B3LYP predicts that ordered HgS₀.₇₅Se₀.₂₅ in P3m1 (remark: doubtful: the run may have ended in a false, metastable or unconverged electronic or spin state) has a calculated VBM–CBM gap of 0.00 eV.
As measured, unstrained GaPO4 (P3121) has a band gap of 7.1 eV. HSE06@PBE gives alpha-GaPO4 in P3121 (+2% biaxial strain in the (0001) plane, other dimensions held) a calculated VBM–CBM gap of 6.19 eV.
In the lab, unstrained AsPd2 (phase not stated) shows a band gap of 0 eV (a metal, no gap). PBE gives AsPd₂ in Cmc2₁ ((001)-plane biaxial strain: -0.75%) a calculated VBM–CBM gap of 0.00 eV.
r2SCAN gives MoRe₂Ti in Fm3̄m (using the TiMoMn₂ cell parameters) a calculated VBM–CBM gap of 0.00 eV.